Simulation summary

1. barium silver sulfide (BaAg2S2) [P-3m1, No. 164]: r²SCAN density-of-states mass of the electrons 0.22 mₑ, electron mass in the lightest direction 0.22 mₑ, electron mass in the heaviest direction 0.25 mₑ, electrons' distance to the next band at their edge 1.73 eV, density-of-states mass of the holes 1.49 mₑ, hole mass in the lightest direction 0.66 mₑ
2. schafarzikite (FeSb2O4): r²SCAN energy of formation -1.38 eV per atom
3. Na6MgCH4I8 [Pmm2]: r²SCAN net moment 0.00 μB per atom
4. Ca2Bi [I4/mmm]: r²SCAN volume 33.1 Å³ per atom [expt.: volume 30.71 Å³/atom (diffraction)]
5. SbTeI [P3m1, No. 156]: the Wannier-Mott model (on r2SCAN's masses and permittivity) radius of the exciton by the Wannier-Mott model 17.6 Å, binding energy of the exciton by the Wannier-Mott model 0.033 eV
6. TlPb2S2Br [C2/m, No. 12]: r2SCAN, of the electrons alone birefringence 0.215, refractive index 2.903
7. CsIr2In9 intermetallic [P6/mmm, No. 191]: r²SCAN density 8.45 g/cm³, energy above competing phases -45 meV/atom, cohesive energy 3.36 eV/atom, states at Fermi level 0.15 per eV per atom
8. YPt2Pb intermetallic [P6_3/mmc, No. 194]: r2SCAN, intrinsic part, bands filled at 300 K spin Hall conductivity in r2SCAN 253 ħ/e S/cm, spin Hall conductivity in r2SCAN with the spin along its own flow 87 ħ/e S/cm
9. TeO2 [P-42_1m, No. 113]: r²SCAN net moment 0.00 μB per atom
10. zirconium chloride (ZrCl4) [P2/c, No. 13]: r2SCAN+D4 static permittivity 5.8
11. lithium magnesium palladium oxide (Li2MgPdO3) [Pmmm, No. 47], temperature: 300: r²SCAN mean lattice thermal conductivity with one isotope of each element at 300 K by the Boltzmann equation in r2SCAN 12.47 W/(m K), share of the heat-carrying phonons' scattering that is by four-phonon collisions at 300 K by the Boltzmann equation in r2SCAN 7 %, free path beyond which half of the heat is carried at 300 K by the Boltzmann equation in r2SCAN 20.3 nm
12. 1T-PtTe2: r2SCAN+rVV10, from the Fermi surface mean plasma frequency 4.08 eV [expt.: plasma energy 3.43 eV (in the basal plane, at 10 K, from infrared reflectivity, on a single crystal)]
13. Ca2NH [I4_1/amd, No. 141]: r2SCAN+D3 computed band gap 2.18 eV
14. RbK2(TeO3)F [Cm, No. 8], gap: HSE06, wavelength: 532, thickness: 500: r²SCAN computed Kane energy of the transition across the least direct gap 2.84 eV
15. PbO [I4/mmm]: r²SCAN hole mass in the heaviest direction 5.436 mₑ, holes' distance to the next band at their edge 1.40 eV
16. InS [R-3m]: r2SCAN+rVV10 volume 23.4 Å³ per atom [expt.: InS (Pnnm): volume 23.29 Å³/atom (diffraction)]
17. Sc2Mg3Ru intermetallic [P4/mmm, No. 123]: r²SCAN net moment 0.00 μB per atom
18. lithium iridium silicide (LiIrSi4) [I4/mcm, No. 140]: r²SCAN computed band gap 0.00 eV
19. iron titanium oxide (FeTiO3) [P-1, No. 2]: r2SCAN+U largest atomic moment 3.42 μB, magnetisation 0.00 T, lead of parallel spins over the best other order -3 meV per magnetic atom [expt.: FeTiO3 (ilmenite, R-3): ordered moment 4 μB (for Fe)]
20. GeWO4 [C2/c, No. 15]: HSE06 computed least direct gap 3.77 eV
21. Tm4IrHg2Cd [P4/mmm]: PBEsol, quasi-harmonic to first order mean linear thermal expansion at 300 K by PBEsol 14.0 10⁻⁶/K, mean linear thermal expansion from 300 to 1000 K by PBEsol 14.2 10⁻⁶/K, mean Grüneisen parameter at 300 K by PBEsol 2.05, thermal pressure coefficient at 300 K by PBEsol 3.83 MPa/K
22. spinel Na2WO4: PBE0 computed least direct gap 7.45 eV, density 5.11 g/cm³
23. lithium copper arsenide (Li2CuAs) [P6_3/mmc, No. 194]: phonons alone in r2SCAN, at 300 K mean free path of electrons at 300 K in r2SCAN 18.2 nm
24. Y2Zn3P4 [P63/mmc]: r²SCAN energy of formation -1.00 eV per atom
25. lithium copper gold silicide (Li7Cu2Au2Si4) [P-42m, No. 111]: r²SCAN energy of formation -0.35 eV per atom
26. Ge2Te3I4 [P-3m1, No. 164]: r2SCAN+D4 net moment 0.00 μB per atom
27. barium zirconium titanium oxide (Ba2ZrTiO6) [P4mm, No. 99]: an optimally tuned hybrid (PBE-based, with a spin-orbit correction) computed excess of the least direct gap over the band gap, by the optimally tuned hybrid 0.04 eV
28. Na2SiO3 [Cmc21]: r²SCAN density 2.65 g/cm³, energy above competing phases -52 meV/atom, cohesive energy 5.11 eV/atom [expt.: density 2.61 g/cm³ (orthorhombic, 293 K)]
29. LiAu3 intermetallic [I4/mmm, No. 139]: r²SCAN volume 16.4 Å³ per atom [expt.: LiAu3 (Pm-3m): volume 15.68 Å³/atom (diffraction)]
30. sodium copper sulfide (NaCu3S) [P4/nmm, No. 129]: r2SCAN+rVV10 density 5.78 g/cm³, energy above competing phases 85 meV/atom, cohesive energy 3.72 eV/atom, states at Fermi level 0.16 per eV per atom
31. S3Br [P-1, No. 2]: r2SCAN+rVV10 energy of formation 0.02 eV per atom
32. tetragonal PtO: r²SCAN density 13.61 g/cm³, energy above competing phases 106 meV/atom, cohesive energy 4.66 eV/atom [expt.: density 14.1 g/cm³ (tetragonal, 298 K)]